compound  symmetry  system  method  remark  result  expt.
S4 Sn1 Ti1  I-4m2  -  CHGNet 0.3.0 (machine-learned potential)  doubtful: it relaxed to a cell whose proportions differ from the given one's by over 8%  volume per atom 23 Å³/atom  -
half-Heusler TiNiSn  F-43m  -  PBEsol  -  volume per atom 17 Å³/atom  volume 17.47 Å³/atom (diffraction)
Cu3CSe  Pmmm  -  PBE  -  E_f 0.5 eV per atom  -
cubic perovskite caesium cadmium fluoride  Pm-3m  -  WC  without LO-TO splitting  highest Γ-point phonon frequency 400 cm-1  -
cesium lithium lanthanum chloride  P4/mmm  P4/mmm configuration, 33% heteroatomic pairs  CHGNet 0.3.0 (machine-learned potential)  -  volume per atom 38 Å³/atom  -
Bi7 Sb1  R3m  uniaxial ε_[0001] = +2%, ε_⊥ = 0  BLYP  doubtful: it relaxed to a cell whose proportions differ from the given one's by over 8%  E_strained − E_unstrained 0.607 meV per atom; uniaxial stress (tension positive) 0.204 GPa  -
Ni1 Ta2  I4/mcm  at the lattice parameters of Zr2Ni  r2SCAN  -  density of electronic states g(E) within roughly 0.2 eV on either side of the Fermi level 1.038 states/eV per atom  -
ZrP2  Pnma  -1.5% uniaxial strain along [010]  r2SCAN  -  computed energy band gap 0.0 eV  -
cubic zirconium oxide  Fm-3m  -  GW (G0W0@PBE)  -  computed energy band gap 4.7 eV  band gap 5.8 eV (cubic fluorite, indirect)
wurtz-stannite Li2CdSnS4  -  +3% biaxial strain in (010), no Poisson relaxation  mBJ  -  computed lowest direct band-gap energy E_dir 2.964 eV  unstrained Li2CdSnS4 (Pmn21): optical gap 3.26 eV (diffuse-reflectance spectroscopy)
calcium ruthenium trioxide  Imma  -  PBE  -  magnetic moment 0.4 Bohr magnetons per atom  -
ordered AlP0.5As0.5  R3m  -  GFN1-xTB (tight binding)  -  isotropic shear modulus μ (Hill approximation) 33.58 GPa; aggregate Young's modulus Y (VRH) 86.63 GPa; elastic tensor component C11 122.0 GPa; elastic tensor component C12 47.34 GPa; elastic tensor component C13 38.04 GPa; elastic tensor component C33 127.5 GPa  -
ordered Mg0.2Zn0.8O  P63mc  -  PBE  doubtful: it includes the strain energy of another functional's geometry  total energy minus that of the P3m1 configuration in which 20% of pairs are unlike 0.365 meV per atom  -
Ga2 N6 Sc1 Y3  Cm  -  PET-MAD-S 1.6 (machine-learned potential)  -  volume per atom 15 Å³/atom  -
Al2 Co1 Cu1  P3m1  -  LDA  -  magnetic moment 0.2 Bohr magnetons per atom  -
bct Sn  I4/mmm  -  PET-OMat-S (machine-learned potential)  -  volume per atom 28 Å³/atom  volume 29.51 Å³/atom (diffraction)